Simulation summary

We ran GLLB-SC on Be4CdTe5 (P3m1) and found that its calculated min. direct gap is 2.018 eV. We ran TASK on Fr2NaLiSe2 (P-4m2) (-1.5% uniaxial strain along [100]) and found that its calculated min. direct gap is 4.279 eV. When C₁₀H₂₂Cl₄Se₂Sn (No. 15) (at a pressure of 2 GPa) is calculated with r²SCAN+D3(BJ), the calculated min. direct gap is 3.233 eV. When RhTeBr (No. 156) is calculated with HSE06, the calculated min. direct gap is 1.981 eV. We ran HSEsol on C₂N₂Te₃ (No. 62) and found that its calculated min. direct gap is 2.265 eV. We ran HSE06 on LaScWO6 (P312) and found that its calculated min. direct gap is 4.913 eV. We ran evGW0@r²SCAN on La₂STeH₂ (No. 164) and found that its calculated min. direct gap is 3.256 eV. As measured, unstrained AgAlS2 (chalcopyrite, I-42d) has a band gap of 3.13 eV. We ran PBEsol on AgAlS2 (Pna21) (+1.5% uniaxial strain along [001]) and found that its calculated min. direct gap is 1.913 eV. We ran r2SCAN on Sr₂Pb₃O₈ (No. 12) (in the Sr₂Sn₃O₈ lattice) and found that its calculated min. direct gap is 2.166 eV. We ran HSE06+D3(BJ) on C₆H₂B₂Cl₂Se₄ (No. 2) and found that its calculated min. direct gap is 3.923 eV. We ran PBEsol on Ba2CaMgCd2Bi2As2 (Cm) (remark: doubtful: the gap is so narrow that the bands may be crossed or inverted) and found that its calculated min. direct gap is 0.164 eV. We ran PBEsol on MgPbSnTe₃ (No. 156) (+3% strain along [0001], no Poisson relaxation) (remark: doubtful: the gap is so narrow that the bands may be crossed or inverted) and found that its calculated min. direct gap is 0.743 eV. We ran HSE06+D3 on C₂₆H₈Br₂F₁₄N₂O₄ (No. 2) (at a pressure of 0.5 GPa) and found that its calculated min. direct gap is 2.538 eV. When unstrained MgSiP2 (I-42d) is measured, the band gap is 2.2 eV. We ran B1WC on chalcopyrite magnesium silicon diphosphide (-4.5% [110] uniaxial strain) and found that its calculated min. direct gap is 2.158 eV. We ran CAM-B3LYP on Cs₂Ag₂NiPdSe₄ (No. 25) and found that its calculated min. direct gap is 2.856 eV. When AgYF₄ (No. 123) is calculated with RS-DDH, the calculated min. direct gap is 6.617 eV and the median energy of optical excitations is 16.02 eV. We ran HSE06 on ordered Rb₀.₅K₀.₅PbAs (No. 156) and found that its calculated min. direct gap is 0.826 eV and its hole eff. mass (directional harmonic avg.) is 0.387 m0. When CdSbO₂Cl (No. 12) is calculated with LDA, the calculated min. direct gap is 2.035 eV. When BaYLiTe₃ (No. 11) is calculated with r²SCAN0, the calculated min. direct gap is 2.470 eV. When ordered Ga₀.₇₅Al₀.₂₅Se₀.₇₅S₀.₂₅ (No. 156) (at a pressure of 3 GPa) is calculated with rev-vdW-DF2, the calculated min. direct gap is 1.144 eV. We ran DD-RSH-CAM on C₃H₂₀N₄O₁₀ (No. 42) (at a pressure of 2 GPa) and found that its calculated min. direct gap is 10.07 eV. When C16H4Cl4N4 (P-1) (at 1.5 GPa) is calculated with optB88-vdW, the calculated min. direct gap is 1.690 eV. When ordered Ba₀.₂₅Sr₀.₂₅Ca₀.₅S₂ (No. 89) is calculated with M08-SO, the calculated min. direct gap is 4.106 eV. We ran r²SCAN0 on triclinic CaGe₂O₅ and found that its calculated min. direct gap is 5.746 eV and its median energy of optical excitations is 13.37 eV. We ran HSE06+D3 on Si₂H₂Cl₄ (No. 14) (at a pressure of 1 GPa) and found that its calculated min. direct gap is 5.842 eV. We ran r²SCAN+D3(BJ) on Zn₃SiO₂F₆ (No. 164) and found that its calculated min. direct gap is 3.905 eV. When MgCdZn₄S₆ (No. 8) is calculated with vdW-DF-C09, the calculated min. direct gap is 2.184 eV. When C₁₀H₁₀F₆ClN₂P (No. 12) (under +3% shear between [100] and [010]) is calculated with rVV10 (remark: doubtful: the differences between the cells may be largely numerical noise or rounding), the calculated min. direct gap is 4.217 eV. When ordered Zn₀.₂Cd₀.₈S₀.₈Se₀.₂ (No. 1) is calculated with B1WC, the calculated min. direct gap is 1.963 eV. When KAuCdS₂ (No. 13) (+1% [100] uniaxial strain) is calculated with r²SCANh, the calculated min. direct gap is 3.368 eV. When NaAgC₂ (No. 131) is calculated with PBEsol, the calculated min. direct gap is 2.062 eV. When Ga₂Se₃S₂ (No. 8) is calculated with HSE06, the calculated min. direct gap is 2.852 eV, the polycrystalline shear modulus in the Voigt-Reuss-Hill approximation is 19.53 GPa, the aggregate Young's modulus Y (VRH) is 40.92 GPa, the Poisson's ratio νH in the Hill approximation is 0.048, the longitudinal wave speed cL in a polycrystal is 3.098 km s⁻¹ and the shear sound speed (polycrystalline) is 2.135 km s⁻¹.